First-principles data

La₂Co₃CuGe₄ (lanthanum cobalt copper germanide) in P4̄m2; DFT (r2SCAN); average partial charge on lanthanum by Bader partitioning 1.52 e; average partial charge on cobalt by Bader partitioning -0.33 e; average partial charge on copper by Bader partitioning -0.21 e; average partial charge on germanium by Bader partitioning -0.46 e
Fe₂Pd₉Cu intermetallic in P4/mmm; DFT (r2SCAN); heat of formation -0.12 eV atom⁻¹
TlMoO₂F₃ in Imma; r²SCAN+rVV10 shifted to the HSE06 gap; direct absorption onset at α = 1 μm⁻¹ 4.49 eV; computed absorption onset energy minus bandgap 0.15 eV; direct absorption onset at α = 10 μm⁻¹ 5.10 eV; α_direct at λ = 589 nm 0.00 per μm; limiting efficiency of a 0.5-micrometre-thick solar cell based on the direct absorption spectrum 0.0 %
SrNi₆Zn₆ intermetallic in Immm; DFT (r2SCAN); Ni 3d PDOS per atom integrated over occupied states 9.0; Ni 3d-band center vs. E_F (occupied states) -1.63 eV; Zn 3d PDOS per atom integrated over occupied states 10; Zn 3d-band center vs. E_F (occupied states) -7.39 eV
Eu₂Hf₂O₇ (europium hafnium oxide) in Fd3̄m; hybrid DFT (HSE06); computed E_g^dir 2.96 eV
LaAu3Sn2 in Immm; DFT (r2SCAN); unscreened Drude plasma frequency ħω_p 3.58 eV; lowest principal unscreened plasma frequency 2.75 eV; first (lowest) plasmon energy 11.51 eV; plasmonic figure of merit −ε′/ε″ at 633 nm 0.61; total solar absorptance of an opaque surface 36 %; daylight transmission at 10 nm thickness 26 %
RbCdGeAs₂ in P1̄; DFT (r2SCAN); band gap E_g neglecting spin-orbit coupling (r2SCAN) 1.07 eV
KBaVCl6 in P-31c; r²SCAN+U+rVV10; heat of formation -2.10 eV atom⁻¹
C₂₀H₁₄O₁₀Zn in P1̄; r²SCAN+rVV10; atomic volume 9.2 A^3/atom [experiment: volume 9.52 Å³/atom (293 K, diffraction)]
CsRu(NH₃)₆(ClO₄)₂Cl₂ in R3̄; r²SCAN+rVV10; atomic volume 10.8 A^3/atom
Ba3ZnRu2O9 in P-3m1; DFT (r2SCAN); electron effective mass in the ab plane 2.4 m0; electron effective mass m_e* along the c direction 5.9 m0
Dy₄MgRh intermetallic in F4̄3m; DFT (r2SCAN); ε″ (interband, 0.5 eV) 88; ε″ (interband, 0.75 eV) 47; ε″ (interband, 1 eV) 39; ε″ (interband, 1.25 eV) 27; ε″ (interband, 1.5 eV) 19; ε″ (interband, 2 eV) 19
La₂OTe₂ in Ibam; r²SCAN+rVV10; shear modulus G 25.5 GPa; E-modulus 67.6 GPa; Poisson's ratio 0.32; theoretical density 6.50 g/cm^3; inverse volume compressibility 63.0 GPa; universal elastic anisotropy index 0.86
RbTiCl₅ (rubidium titanium chloride) in Imm2; r²SCAN+rVV10; conduction-band density-of-states effective mass 20 m0; conduction-band effective DOS at room temperature 2.2e+21 cm⁻³; spacing of the two lowest CBs 0.03 eV; effective mass of holes 3.6 m0; valence-band density-of-states effective mass 3.9 m0; effective density of states in the valence band at room temperature 2e+20 cm⁻³
Rb6I2Br3 in C2/m; r²SCAN+rVV10; shortest Rb–Br distance 3.43 Å; shortest Rb–I distance 3.62 Å
MgZnPbAs2 in P3m1; DFT (r2SCAN); conduction-band density-of-states effective mass 0.38 m0; conduction-band effective DOS at room temperature 5.9e+18 cm⁻³; spacing of the two lowest CBs 0.71 eV; effective mass of holes 0.19 m0; valence-band density-of-states effective mass 0.18 m0; effective density of states in the valence band at room temperature 1.9e+18 cm⁻³